Computed values

With rSCAN, we obtain for SnO (Pmn21) (+2% uniaxial strain along [001], other dimensions held) an average electron effective mass of 0.33 mₑ. With PBE, we obtain for a sheet of CdZnBr4 (remark: doubtful) a hole effective mass (harmonic mean over directions) of 0.972 mₑ. With optB88-vdW, we obtain for arsenopyrite-type RuSbS a volume per atom of 19.3 Å³ per atom. With HSE06@PBE, we obtain for KNbO3 (Pm-3m) (+2% biaxial strain in the (001) plane) a theoretical bandgap energy of 3.31 eV. With EAM (force field), we obtain for Cu<sub>6</sub>Al<sub>5</sub> (C2/c) (remark: without LO-TO splitting) a top zone-centre optical mode of 372 cm⁻¹. Experimentally, BP (F-43m) has a band gap of 2.0 eV (300 K). With GW (G0W0 from LDA), we obtain for zinc blende boron phosphide a theoretical bandgap energy of 2.07 eV. Calculations on Pb2SnHfO6 (P4mm) with PBE yield a ΔE<sub>f</sub> of -1.89 eV per atom. With PBE+D3(BJ), we obtain for Hf2ZrS6 (C2/m) (+1% biaxial strain in the (001) plane, other dimensions held) (remark: doubtful) an average electron effective mass of 0.63 mₑ. With SevenNet-0 (machine-learned potential), we obtain for AlB<sub>3</sub>N<sub>2</sub>P<sub>2</sub> (P3m1) a wavenumber of the lowest-lying optical phonon at the Brillouin zone centre (negative if imaginary) of 115.6 cm⁻¹. With vdW-DF, we obtain for Y<sub>4</sub>BiAsO<sub>4</sub> (C2/m) (-1.5% [010] uniaxial strain) a theoretical bandgap energy of 0.00 eV. With PBEsol, we obtain for GeSi<sub>2</sub>O<sub>6</sub> (C222) (+3% [001] uniaxial strain) a maximum first-shell O–neighbour separation r<sub>max</sub> of 1.734 angstrom and a mean lateral strain ε<sub>lat</sub> of -1.297 %. With SCAN, we obtain for Li2TaNbO6 (Amm2) a theoretical lowest direct band-gap energy E<sub>dir</sub> of 3.938 eV. Calculations on Mn<sub>3</sub>FeAs<sub>4</sub> (Pm) with PBE yield a theoretical density of 7.686 g/cm^3, an average nearest-neighbour interatomic distance of 2.355 angstrom, an a-axis length of 5.402 angstrom, a b lattice parameter of 3.466 angstrom, a c-axis lattice parameter of 6.005 angstrom and a cell angle beta (conventional cell) of 90.19 °. Calculations on Ta<sub>4</sub>CN (P31m) with PET-MAD-S 1.6 (machine-learned potential) yield an elastic-constant Debye temperature T<sub>D</sub> of 402.3 K. Calculations on Al3Sb2As (I-4m2) with PBE yield a ΔE<sub>f</sub> of -0.24 eV per atom. With PBEsol, we obtain for Sr2HfRuO6 (C2/m) a ΔE<sub>f</sub> of -2.71 eV per atom. With PBE, we obtain for La<sub>2</sub>ScAlO<sub>6</sub> (P-6m2) a hole effective mass (harmonic mean over directions) of 2.292 mₑ. Calculations on ordered ZnSe<sub>0.5</sub>Te<sub>0.5</sub> (P3m1) with rSCAN yield a hole effective mass (harmonic mean over directions) of 0.276 mₑ. With PBEsol, we obtain for Co<sub>3</sub>NiTi<sub>2</sub> (Amm2) (with the lattice vectors of Co<sub>3</sub>NiIn<sub>2</sub>) a density of electronic states g(E) within roughly 0.2 eV on either side of the Fermi level of 1.250 states/eV per atom, a DOS spin polarization near E<sub>F</sub> of -47.05 % and a largest single-site spin moment (m<sub>max</sub>) of 0.969 μ_B. With PBEsol, we obtain for ZrMoCS (P63mc) (P3m1 order with 100% unlike pairs) a density of electronic states g(E) within roughly 0.4 eV on either side of the Fermi level of 0.491 states/eV per atom and a relative energy taking the P-6m2 atomic ordering with 100% unlike-species pairs as zero of -6.239 meV atom⁻¹. Calculations on Mn<sub>2</sub>Os<sub>5</sub>Si<sub>4</sub> (Pbam) with PBE yield a volume per atom of 13.9 Å³ per atom. Calculations on tin carbide (P6<sub>3</sub>mc) (-2.4% [1-100] uniaxial strain) with PET-MAD-S 1.6 (machine-learned potential) yield a volume per atom of 15.9 Å³ per atom. With PBE+U, we obtain for TmEu<sub>2</sub>Fe<sub>6</sub>Sn<sub>5</sub> (Immm) an a-axis length of 4.423 angstrom, a b lattice parameter of 10.13 angstrom and a c-axis lattice parameter of 12.65 angstrom. Calculations on Ta<sub>5</sub>Al<sub>2</sub>C<sub>3</sub> (R-3m) (external pressure of 8 GPa) with r²SCAN yield a volume per atom of 13.2 Å³ per atom. With PBE, we obtain for In<sub>5</sub>GaAlN<sub>7</sub> (R3m) (+2.4% isotropic strain within the (0001) plane) an out-of-plane strain normal to (0001) of -1.292 %. Calculations on Ga<sub>3</sub>PAs<sub>2</sub> (P3m1) (P3m1 atomic arrangement with 33% mixed pairs) with PBEsol yield an a-axis length of 3.936 angstrom, a c-axis lattice parameter of 19.47 angstrom, a theoretical density of 4.958 g/cm^3 and an average nearest-neighbour interatomic distance of 2.401 angstrom. With PBE+D3(BJ), we obtain for WHf2MoS5Se3 (Pm) a ΔE<sub>f</sub> of -0.99 eV per atom. With PET-OMat-S (machine-learned potential), we obtain for TiSi<sub>2</sub>C<sub>3</sub> (P3m1) (+1% [0001] uniaxial strain) a volume per atom of 11.5 Å³ per atom. With PET-OMAD-S (machine-learned potential), we obtain for MnFeNi (P3m1) (+3.6% shear strain between [0001] and [1-100]) an energy relative to the unstrained structure of 4.920 meV atom⁻¹ and a stress in shear of 4.353 GPa. Calculations on CdNiTe2 (R-3m) with PET-OMat-S (machine-learned potential) yield a shear modulus (VRH average) of 22.10 GPa, a Hill-averaged Young's modulus of 58.53 GPa, a second-order elastic constant C<sub>11</sub> of 93.31 GPa, a second-order elastic constant C<sub>12</sub> of 30.15 GPa, a second-order elastic constant C<sub>13</sub> of 44.36 GPa and a second-order elastic constant C<sub>33</sub> of 75.42 GPa. With LDA, we obtain for an isolated sheet of titanium(IV) sulfide (remark: without LO-TO splitting) a top zone-centre optical mode of 389 cm⁻¹. With LDA, we obtain for ordered NiGe<sub>0.5</sub>Si<sub>0.5</sub> (P2<sub>1</sub>) (+2.4% isotropic strain within the (001) plane) a density of electronic states g(E) within roughly 0.2 eV on either side of the Fermi level of 0.378 states/eV per atom.